Computed values

Compound, Symmetry, Theory, Remark, Result, expt.
NiTa2S6, C2/m, hybrid DFT (HSE06), -, theoretical band gap Eg 0.29 eV, -
monoclinic RbCuFe₂O₄, "P2₁, no. 4", DFT (r2SCAN), -, max. atomic moment 3.45 Bohr magnetons; μ_0M_s 0.00 T; energy advantage of parallel spin alignment over the best alternative arrangement -459 meV per magnetic atom, -
tetragonal Cu₆TaVS₈, "P-4m2, no. 115", DFT (r2SCAN), -, volume per atom 20.1 Å³/atom, -
triclinic C₄O₂N₄S₂, "P-1, no. 2", r2SCAN+D4, -, volume per atom 14.3 Å³/atom, -
monoclinic AlBO₃ (aluminum orthoborate), "C2/m, no. 12", DFT (r2SCAN), -, volume per atom 7.7 Å³/atom, AlBO3 (R-3c): volume 7.91 Å³/atom (diffraction)
rhombohedral Li₃PtTl, "R3m, no. 160", DFT (r2SCAN), -, ρ_calc 8.58 g/cc; energy relative to competing phases 28 meV per atom; cohesive energy per atom 2.90 eV per atom; Fermi-level density of states 0.30 per eV per atom, -
monoclinic CaMnO₂Cl, "C2/m, no. 12", r2SCAN+U, -, heat of formation -2.53 eV per atom, -
tetragonal CrOF₂, "I4₁/amd, no. 141", r2SCAN+U, -, volume per atom 15.4 Å³/atom, -
trigonal MgGa₂ZrN₄, "P-3m1, no. 164", hybrid DFT (HSE06), -, theoretical Eg^dir 2.33 eV, -
rhombohedral K₃MnThCl₉, "R-3, no. 148", r2SCAN+U+rVV10, the magnetic order is undecided, net spin moment 0.00 Bohr magnetons per atom, -
triclinic Pr₂Mo₄O₁₅, "P-1, no. 2", r2SCAN+rVV10, 4f moments left out, net spin moment 0.00 Bohr magnetons per atom, -
cubic Cs₂Hg₃Ge₂, "I2₁3, no. 199", HSE06+D3, -, net spin moment 0.00 Bohr magnetons per atom, -
orthorhombic LiBaSb, "Pnma, no. 62", hybrid DFT (HSE06), -, theoretical Eg^dir 1.06 eV, -
monoclinic GdS₂ (gadolinium disulfide), "P2₁/c, no. 14", DFT-PBE, -, max. atomic moment 6.89 Bohr magnetons; μ_0M_s 0.00 T; energy advantage of parallel spin alignment over the best alternative arrangement -4 meV per magnetic atom, -
Na2CuF5, P4/m, DFT (r2SCAN), -, heat of formation -2.31 eV per atom, -
monoclinic NaBe₂(BO₃)F₂ (NBBF), "C2, no. 5", DFT (r2SCAN), -, volume per atom 10.1 Å³/atom, -